[r²SCAN] ReCu5AgBe3 [P4mm]: ΔEf = 0.01 eV atom⁻¹
[r²SCAN] LiY2AlB8 [Amm2]: ΔEf = -0.53 eV atom⁻¹
[r²SCAN] MgAu2O4 [C2/c]: ΔEf = -0.97 eV atom⁻¹
[r2SCAN+rVV10] Cu2SnBi6 [R-3m]: ΔEf = 0.10 eV atom⁻¹
[r2SCAN+rVV10] Pt3Hf2SnS12 [C2/m]: ΔEf = -0.87 eV atom⁻¹
[r2SCANh] LiZnTaO4 [P4322]: ΔEf = -2.59 eV atom⁻¹
[r2SCAN+rVV10] TlInS2-II: ΔEf = -0.71 eV atom⁻¹
[HSE] RaSnO3 [Pm-3m]: ΔEf = -2.15 eV atom⁻¹
[r2SCAN+D4] TaOBr2 [C2/m]: ΔEf = -1.81 eV atom⁻¹
[r2SCAN+rVV10] HgZnGeS4 [I-4]: ΔEf = -0.51 eV atom⁻¹
[r2SCAN+rVV10] KPo4Te3 [P4/mmm]: ΔEf = -0.21 eV atom⁻¹
[r²SCAN] LaCu4P3 [P4/nmm]: ΔEf = -0.56 eV atom⁻¹
[r²SCAN] AgNi2PdO4 [C2/m]: ΔEf = -0.84 eV atom⁻¹
[r2SCAN+rVV10] ZnInN2 [I-42d]: ΔEf = 0.21 eV atom⁻¹
[HSE] NaGeBO3 [P63]: ΔEf = -1.95 eV atom⁻¹
[HSE] YBO3 [R-3c]: ΔEf = -3.24 eV atom⁻¹
[r2SCAN+rVV10] Ca2ZnAs2 [Pm]: ΔEf = -1.14 eV atom⁻¹
[r²SCAN] MgZn3GaAsSe4 [R3m]: ΔEf = -0.87 eV atom⁻¹
[r²SCAN] YGa2 [P6/mmm]: ΔEf = -0.78 eV atom⁻¹; vs experimental value: formation enthalpy -204 kJ/mol (give or take 0.024, by direct synthesis calorimetry)
[r²SCAN] SrNd3Te4 [R-3m]: ΔEf = -1.75 eV atom⁻¹
[r²SCAN] Y2O3 [R-3c]: ΔEf = -3.82 eV atom⁻¹; vs experimental value: Y2O3 (C-type, Ia-3): formation enthalpy -1878.2 kJ/mol (298 K)
[r²SCAN] Mg4ZrN3 [R-3m]: ΔEf = -0.98 eV atom⁻¹
[r²SCAN] FeNiP6 [C2/m]: ΔEf = -0.40 eV atom⁻¹
[r²SCAN] BeB2 [P6/mmm]: ΔEf = 0.15 eV atom⁻¹; vs experimental value: BeB2 (phase not stated): formation enthalpy -15.5 kcal/mol (298 K)
[r²SCAN] MnSiP5 [P-1]: ΔEf = -0.23 eV atom⁻¹
[r²SCAN] TaNi2Te2 [P-3m1]: ΔEf = -0.21 eV atom⁻¹
[rev-vdW-DF2] TiSCl [Pmmn]: ΔEf = -1.66 eV atom⁻¹
[r²SCAN] BiIn2S4 [P4/nnc]: ΔEf = -0.63 eV atom⁻¹
[r2SCAN+rVV10] BeHfSe2 [P63mc]: ΔEf = -0.97 eV atom⁻¹
[r2SCAN+rVV10] Ge6Sb3As [Pm]: ΔEf = 0.06 eV atom⁻¹
[r²SCAN] AgAlSi2As2P2 [P-4]: ΔEf = -0.24 eV atom⁻¹
[r²SCAN] MgAlB6 [Cmce]: ΔEf = 0.03 eV atom⁻¹